Computed values

Within r²SCAN, NaSnS2 (R-3m, no. 166) is found to have a ΔE_f of -0.81 eV/atom.
TlNbO3 (Fd-3m) was studied in r²SCAN, where its theoretical electronic band gap equals 0.61 eV.
Na2MgCuH6 (Fm-3m) was studied in the learned potential PET-MAD, at its own relaxed structure and not DFT's, where its mean atomic volume of the MLFF-optimized structure equals 10.00 Å^3/atom, its MLIP formation energy (MLIP-relaxed structures) equals -0.101 eV/atom and its machine-learned force field energy above the hull of competing phases at MLFF-optimised geometries equals 112 meV/atom.
Within r²SCAN, Y2MgCu2 (P4/mbm) is found to have a magnetic moment per atom of 0.00 μB per atom.
Within vdW-DF-cx, Bi2OSe2 (P4/nmm, no. 129) is found to have a theoretical electronic band gap of 0.76 eV.
Within HSE06, Tl2HgSnSe4 (C222) is found to have a theoretical smallest direct band-gap energy E_g,dir of 1.49 eV. Measurements on Tl2HgSnSe4 (I-42m) find a band gap of 1.26 eV.
Within r2SCAN+rVV10, As5N2S8Br5 (P1, no. 1) is found to have a V/N of 27.3 Å^3/atom.
CsCl-type NiSi was studied in r²SCAN, where its magnetic moment per atom equals 0.00 μB per atom.
Cs3SbTe4 (I-43m, no. 217) was studied in r2SCAN+rVV10, where its ρ equals 4.60 g/cc, its energy relative to the most stable decomposition products equals 37 meV/atom and its crystal binding energy relative to isolated atoms equals 2.73 eV/atom.
Cs2PdH4 (P42/mnm) was studied in HSE06, where its theoretical smallest direct band-gap energy E_g,dir equals 4.19 eV.
CaBeSiO4 (I-4, no. 82) was studied in HSE06, where its V/N equals 11.9 Å^3/atom.
Within an optimally tuned hybrid with spin-orbit coupling, Cs2NaScI6 (Fm-3m, no. 225) is found to have a theoretical electronic band gap of 4.73 eV. Experimentally, it has an optical gap of 3.1 eV (powder, diffuse reflectance).